| Formula | Space group | System | Theory | Remark | Result | expt. |
|---|---|---|---|---|---|---|
| PtNiGe$_2$ (010) | P2$_1$/m | slab thickness = 3.6 Å | SevenNet-l3i5 (machine-learned potential) | - | surface energy per unit area 0.65 J/m^2 | - |
| Mo4SeS3Te4 | - | W substituting for Mo (next to 2 S, 1 Se and 3 Te) in a sheet, 1 in 16 | HSE06@PBE | doubtful | ionization energy 5.97 eV | - |
| InAlAsBi (11-20) | R3m | slab thickness = 11.2 Å | RPBE | - | ionization energy 4.33 eV | - |
| NbTi$_3$C$_4$ | Pmmm | boron-for-carbon substitution (site 2 of 3), 12.5% B-doped | PBEsol | - | DOS near E$_F$ (about ±0.4 eV) 0.225 states/eV per atom | - |
| In$_3$GaTe$_4$ (100) | I-42m | slab thickness = 4.1 Å | LDA | - | ionization energy 4.99 eV | - |
| BiPd | P6$_3$/mmc | neutral hydrogen interstitial defect, supercell of 32 atoms, under palladium-rich conditions | PBEsol | - | E$_{form}$ 0.52 eV | - |
| A-type Y2O3 | P-3m1 | - | PBEsol | - | atomic volume 13.2 A^3/atom | Y2O3 (Ia-3): volume 14.81 Å³/atom (diffraction) |
| AlNbN2 | R-3m | (11-20) surface, 4.3 Å film | r2SCAN | - | mean nearest-neighbour (NN) spacing 2.026 Å; vertical distance between the film's topmost and bottommost nuclei 2.867 Å; shortest interatomic distance 1.950 Å | - |
| Si5C | I-4m2 | (100) surface, 3.6 Å film, hydrogen-capped | PBEsol | - | ionization energy 4.30 eV | - |
| Mg$_2$Zn$_2$S$_3$Se (11-20) | P3m1 | slab thickness = 9.8 Å | revPBE | - | electron affinity 3.16 eV | - |
| germanium (0001) | P6$_3$/mmc | slab thickness = 12.0 Å | PBEsol | - | mean nearest-neighbour (NN) spacing 2.850 Å; vertical distance between the film's topmost and bottommost nuclei 9.430 Å; shortest interatomic distance 2.825 Å | - |
| SrVN$_2$ (010) | P2$_1$/c | slab thickness = 7.3 Å | PBEsol | - | surface energy per unit area 1.53 J/m^2 | - |